Simulation summary

1. BaCu₂GeS₃Se [#1], -1% equibiaxial strain in (100): PET-OMat-S (machine-learned potential) (remark: doubtful: this method may have relaxed the cell to another structure than the given one) mean atomic volume 24.1 Å^3/atom
2. RhSc3S6 [R-3]: WC mean atomic volume 19.1 Å^3/atom
3. magnesium oxide [#87]: hybrid DFT (HSE06) mean atomic volume 14.0 Å^3/atom [experimental value: MgO (Fm-3m): volume = 9.34 Å³/atom (300 K, diffraction)]
4. InAl₄As₂Sb₃ [#8]: r2SCAN-L mean atomic volume 27.5 Å^3/atom
5. InTaSe₄ [#13]: DFT (r2SCAN) mean atomic volume 25.0 Å^3/atom
6. Ge₃Si [#51]: vdW-DF3-opt2 mean atomic volume 22.3 Å^3/atom
7. Sc₃TiN₄ [#65]: MS1 mean atomic volume 11.0 Å^3/atom
8. Ba2ZrTiS6 [Fm-3m]: TM mean atomic volume 23.5 Å^3/atom
9. V₃S₂ [#139], at 6 gigapascals: r2SCAN+D3(BJ) mean atomic volume 13.3 Å^3/atom
10. TaIrRhZn [#119], uniaxial strain ε = +1.5% along [001]: DFT-PBEsol mean atomic volume 14.5 Å^3/atom
11. Sc₂AgAl [#123]: DFT (r2SCAN) mean atomic volume 19.7 Å^3/atom
12. TaAgZnIn [#99]: DFT-PBEsol mean atomic volume 17.0 Å^3/atom
13. BaSrMg₄Ag₆ [#191]: WC mean atomic volume 22.8 Å^3/atom
14. SrRuSn₃ [#107]: DFT-PBEsol mean atomic volume 25.3 Å^3/atom
15. β-indium monoselenide: rVV10 mean atomic volume 30.9 Å^3/atom
16. Sc₄Au₃In [#166]: PET-OMat-S (machine-learned potential) mean atomic volume 20.5 Å^3/atom
17. Pd₄AuIn [#2]: hybrid DFT (HSE06) mean atomic volume 16.1 Å^3/atom
18. MnGa4 [Im-3m], at 8 GPa: MACE-MPA-0 (machine-learned potential) mean atomic volume 16.4 Å^3/atom
19. SnGe₃S₄ [#6]: DFT (LDA) mean atomic volume 20.1 Å^3/atom
20. Cs₂HgBr [#63]: hybrid DFT (HSE06) mean atomic volume 53.1 Å^3/atom
21. SrPb₃S₄ [#166], uniaxial strain ε = -0.5% along [11̄00]: hybrid DFT (HSE06) mean atomic volume 26.8 Å^3/atom
22. InSbSe3 [P21/m]: r2SCAN+D3(BJ) mean atomic volume 26.5 Å^3/atom
23. CuAl2-type Ta₂Ni, -1% equibiaxial strain in (100): DFT-PBEsol mean atomic volume 15.1 Å^3/atom [experimental value: unstrained Ta2Ni (I4/mcm): volume = 15.69 Å³/atom (diffraction)]
24. Ru₄RhPt [#187]: LDA+SOC mean atomic volume 13.4 Å^3/atom